Simulation summary

[rev-vdW-DF2] WTaS2Se2 (space group P-6m2), neutral Li interstitial, 24-atom cell, from the pure elements (remark: doubtful: it includes the strain energy of another functional's geometry): E_form = -1.1 eV
[LDA] Cu4Hf3Ge2 (space group P-62m), neutral Hf-site vacancy (VHf), calculated in a cell of 27 atoms: electronic density of states near the Fermi level (within about 0.4 eV) = 0.413 states/eV per atom
[PET-OMat-S (machine-learned potential)] Hf2Ta2NbCN4 (space group Cm): compression modulus = 268 GPa
[PBE] ordered In0.2Ga0.4Al0.4Sb (space group R3m), (11-20)-oriented surface, t_film = 6.7 Å: ⟨dNN⟩ = 2.703 Å, film thickness (nucleus to nucleus) = 5.298 Å, minimum nearest-neighbour distance = 2.670 Å
[HSE03] CdI2-type NiO2, free-standing 2D crystal, 1-layer: computed smallest direct gap = 3.013 eV
[HSE06@PBE] MgGeN2 (space group P3m1), (11-20)-oriented surface, t_film = 9.6 Å: conduction band minimum below the vacuum level = 3.7 eV
[PBE] NbTi5 (space group Cm), (010)-oriented surface, t_film = 7.1 Å: electronic density of states near the Fermi level (within about 0.2 eV) = 1.413 states/eV per atom
[revTPSS] InAg3 (space group Cmmm), Pt atom occupying an Ag lattice site (PtAg) (site 2 of 2), (110)-oriented, in-plane biaxial strain of +0.5%, 1 of 24 sites doped (remark: doubtful: it includes the strain energy of another functional's geometry): substitution energy = -0.5 eV
[SevenNet-l3i5 (machine-learned potential)] Rh2Ca (space group Fd-3m), neutral Rh-on-Ca antisite (RhCa), 24-atom simulation cell, Ca-rich chemical potentials: E_form = 2.8 eV
[HSE06@PBE] wurtzite AlSb, (11-20)-oriented surface, t_film = 8.7 Å: ionisation energy = 5.4 eV; vs observed: AlSb (phase not stated): ionisation energy = 5.22 eV (photothreshold)
[r²SCAN] Sn8CuAu (space group C222), (100)-oriented surface, t_film = 6.7 Å: electronic density of states near the Fermi level (within about 0.2 eV) = 0.372 states/eV per atom
[PBEsol] alpha-V2O5 (space group Pmmn), (010) surface, 17.5 Å film: conduction band minimum below the vacuum level = 5.6 eV; vs observed: V2O5 (Pmmn): electron affinity = 6.46 eV
[rev-vdW-DF2] ordered Zn3Mo0.5W0.5N4 (space group Pm): heat of formation = -0.4 eV per atom
[PBEsol] ordered CaTe0.75Se0.25 (space group Pm-3m), Sr atom occupying a Ca lattice site (SrCa) (next to 2 Se and 4 Te), site fraction 1/16: unit-cell edge length a = 6.220 Å, average distance from the dopant site to its 6 nearest neighbors = 3.172 Å, volume change per atom = 1.027 %
[PBE] Li2AgSb (space group Cmcm), (100) surface, 4.0 Å film: ionisation energy = 3.0 eV
[PBE+D3(BJ)] NaNO2 (space group Imm2): computed energy band gap = 2.4 eV; vs observed: optical gap = 3.22 eV (77 K, optical absorption onset)
[SevenNet-0 (machine-learned potential)] rhombohedral CsGeBr3 (space group R3m), (11-20)-oriented surface, t_film = 4.0 Å: γ_surf = 0.1 J m-2
[revPBE] NiFe4 (space group I4/mmm), (001)-oriented surface, t_film = 7.1 Å: E_vac − EF = 3.1 eV
[PBE] CsCl-type CuY: average volume per atom = 21 Å3/atom
[r2SCAN+D3(BJ)] Ga5InSe6 (space group Cm), free-standing 2D crystal, 1-layer (remark: doubtful): ionisation energy = 6.0 eV
[HSE06@PBE] r-BN (space group R3m), sheet, 3 layers (remark: doubtful): ionisation energy = 6.4 eV
[PBEsol] Ti2CN (space group P4/mmm), (110)-oriented surface, t_film = 8.6 Å (remark: doubtful: it includes the strain energy of another functional's geometry): γ_surf = 1.6 J m-2
[PBE+D3(BJ)] Al2Bi2Cu2S3Cl8 (space group P6_3/m), Sn atom occupying a Bi lattice site (SnBi), site fraction 1/4 (remark: doubtful): net spin magnetisation per cell = 0.202 μ_B, maximum spin magnetic moment on a single atom = 0.052 μ_B
[r²SCAN] AlN, free-standing 2D crystal: mean 2D Young's modulus = 122.7 N/m